DFT results

When MgZnW2O8 (P2) is calculated with PBE (remark: doubtful: it includes the strain energy of another functional's geometry), the ΔHf is -2.2 eV/atom.

When Mg4In2SbAs (P4/mmm) is calculated with PBEsol, the ΔHf is -0.2 eV/atom.

We ran PBEsol on cubic YOF (F-43m) and found that its ΔHf is -3.9 eV/atom. In experiments on YOF (R-3m), the formation enthalpy is -1235 kJ/mol (powder, 298 K, oxide melt drop solution calorimetry).

We ran PBEsol on LuScB2S6 (R-3) and found that its ΔHf is -1.1 eV/atom.

When Sn2SSe (P21/c) is calculated with PBEsol, the ΔHf is -0.5 eV/atom.

When cubic CaMnO3 is calculated with PW91 (remark: not the ground state; doubtful: it includes the strain energy of another functional's geometry), the ΔHf is -2.4 eV/atom. Measurements on CaMnO3 (Pnma) find a formation enthalpy of -1238 kJ/mol (powder).

We ran rVV10 on PtS2 (Pa-3) and found that its ΔHf is -0.2 eV/atom. In the lab, PtS2 (P-3m1) shows a formation enthalpy of -0.3851 eV/atom (298 K).

We ran PBE on SiO2 (Ima2) (remark: doubtful: it includes the strain energy of another functional's geometry) and found that its ΔHf is -2.8 eV/atom. In the lab, SiO2 (α-quartz) shows a formation enthalpy of -910.7 kJ/mol (298 K, assessed for consistency with phase equilibria).

We ran PBE on Sb2Ga3As5 (Cm) (remark: doubtful: the cells may differ in a second way, such as a distortion that only some of them made, so their differences needn't come from the stated change) and found that its ΔHf is -0.1 eV/atom.

We ran PBEsol on Cu5AuSn2 (Amm2) and found that its ΔHf is 0.0 eV/atom.

When AgTaS3 (Amm2) is calculated with LDA, the ΔHf is -0.7 eV/atom.

When Ni2PdSn (F-43m) is calculated with PBE, the ΔHf is -0.2 eV/atom.

We ran PBE+U on NaNi2SbO4 (P4/nmm) and found that its ΔHf is -1.4 eV/atom.

When cubic perovskite BaTiO3 is calculated with PBE, the ΔHf is -3.1 eV/atom. Experiment gives BaTiO3 (P4mm) a formation enthalpy of -1659.8 kJ/mol (298 K).

When YGaAl2N4 (P-42m) is calculated with LDA, the ΔHf is -1.4 eV/atom.

We ran PBEsol on TaVO5 (Pm) (remark: doubtful: it includes the strain energy of another functional's geometry) and found that its ΔHf is -2.5 eV/atom.

We ran r2SCAN+rVV10 on AuAgHg6 (R-3m) (remark: doubtful: it includes the strain energy of another functional's geometry) and found that its ΔHf is 0.1 eV/atom.

When GaPt7 (Fm-3m) is calculated with PBEsol, the ΔHf is -0.2 eV/atom.

We ran PET-OMat-S (machine-learned potential) on NbMoN2 (P-6m2) and found that its ΔHf is -0.7 eV/atom.

We ran LDA on Mn2AgAl (P4/mmm) (ferromagnetically ordered) and found that its ΔHf is 0.2 eV/atom.

We ran RPBE on C5Si7 (Cm) (remark: doubtful: it includes the strain energy of another functional's geometry) and found that its ΔHf is 0.5 eV/atom.

We ran PET-OMat-S+D3(BJ) (machine-learned potential) on chalcopyrite LiInS2 (I-42d) and found that its ΔHf is -1.0 eV/atom.

When Y5GaN6 (P-6m2) is calculated with PBEsol, the ΔHf is -1.4 eV/atom.

When K3RbSeTe4 (Imm2) is calculated with PBEsol+D3, the ΔHf is -0.6 eV/atom.

We ran LDA on Zn4InScO7 (P63/mmc) (remark: doubtful: it includes the strain energy of another functional's geometry) and found that its ΔHf is -2.0 eV/atom.

We ran PET-OMAD-S+D3(BJ) (machine-learned potential) on B2Al2P3As (Amm2) and found that its ΔHf is -0.2 eV/atom.

When MnGa4 (Im-3m) is calculated with PBE, the ΔHf is -0.2 eV/atom.

We ran MACE-MPA-0 (machine-learned potential) on Cr3Fe3Bi2 (P-6m2) and found that its ΔHf is 0.4 eV/atom.

We ran PBEsol on Sc2ZrO5 (Cmc2_1) and found that its ΔHf is -3.6 eV/atom.

When HfTi2MoSi4 (Pmmm) is calculated with PET-OMAD-S (machine-learned potential), the ΔHf is -0.5 eV/atom.

We ran MACE-MPA-0 (machine-learned potential) on Mg2PdIn (F-43m) and found that its ΔHf is -0.4 eV/atom.

When TaC (P-62m) is calculated with vdW-DF-cx, the ΔHf is -0.2 eV/atom. Experimentally, TaC (Fm-3m) has a formation enthalpy of -34.6 kcal/mol (298 K).